r2SCAN meta-GGA predicts that Sc3GeB (Pm-3m) has a mean atomic volume of 19.0 Å^3/atom. r2SCAN+U gives NiAu2O4 (I4/mmm) a mean atomic volume of 14.5 Å^3/atom. B3LYP gives SrGe3Se4 (R3m) a mean atomic volume of 29.2 Å^3/atom. r2SCAN meta-GGA predicts that Mn3CoB4 (Cmc21) has a mean atomic volume of 8.2 Å^3/atom. r2SCAN+rVV10 gives Al2Te3 (Imm2) a mean atomic volume of 31.9 Å^3/atom. In the lab, CaGeO3 (P-1) shows a volume of 14.31 Å³/atom (diffraction). r2SCAN meta-GGA predicts that CaGeO3 wollastonite (P-1) has a mean atomic volume of 14.5 Å^3/atom. r2SCAN meta-GGA predicts that YNi4Zn8 (I4/mmm) has a mean atomic volume of 13.7 Å^3/atom. HSE06 hybrid DFT predicts that Li4TaNb3O12 (R3) has a mean atomic volume of 10.5 Å^3/atom. In experiments on Ca2Nb2O7 (P21), the volume is 12.75 Å³/atom (diffraction). r2SCAN meta-GGA gives Ca2Nb2O7 (Pna21) a mean atomic volume of 13.0 Å^3/atom. r2SCAN meta-GGA predicts that BePtS2 (P42/mmc) has a mean atomic volume of 16.6 Å^3/atom. HSE06 hybrid DFT predicts that Li2BeSiS4 (P-42c) has a mean atomic volume of 17.5 Å^3/atom. r2SCAN meta-GGA predicts that WB6O12 (R-3) has a mean atomic volume of 14.1 Å^3/atom. r2SCAN+rVV10 predicts that SnGeTe2 (P63mc) has a mean atomic volume of 30.5 Å^3/atom. DFT (PBEsol) predicts that ThNiCuSi2 (I-4m2) has a mean atomic volume of 15.8 Å^3/atom. r2SCAN meta-GGA gives La5Ru4As4O6 (I4/mmm) a mean atomic volume of 18.2 Å^3/atom. r2SCAN meta-GGA predicts that Y2ThSi12O4 (R-3m) has a mean atomic volume of 18.4 Å^3/atom. HSE06 hybrid DFT gives TlCu2SbS4 (C222) a mean atomic volume of 22.1 Å^3/atom. r2SCAN meta-GGA gives ScAlN2 (P3m1) a mean atomic volume of 11.3 Å^3/atom. r2SCAN meta-GGA gives Cu3Se4 (Amm2) a mean atomic volume of 20.6 Å^3/atom. r2SCAN+U predicts that Mg3NiO4 (Pm-3m) has a mean atomic volume of 9.3 Å^3/atom. Experimentally, CsPbF3 (Pm-3m) has a volume of 21.77 Å³/atom (diffraction). r2SCAN+rVV10 gives CsPbF3 (Amm2) a mean atomic volume of 21.8 Å^3/atom. As measured, GaBO3 (R-3c) has a volume of 8.53 Å³/atom (100 K, diffraction). r2SCAN meta-GGA gives calcite-type GaBO3 (R-3c) a mean atomic volume of 8.6 Å^3/atom. r2SCAN meta-GGA predicts that LiSiB (F-43m) has a mean atomic volume of 10.4 Å^3/atom. DFT (PBEsol) gives InMoSe2 (P63/mmc) a mean atomic volume of 22.0 Å^3/atom.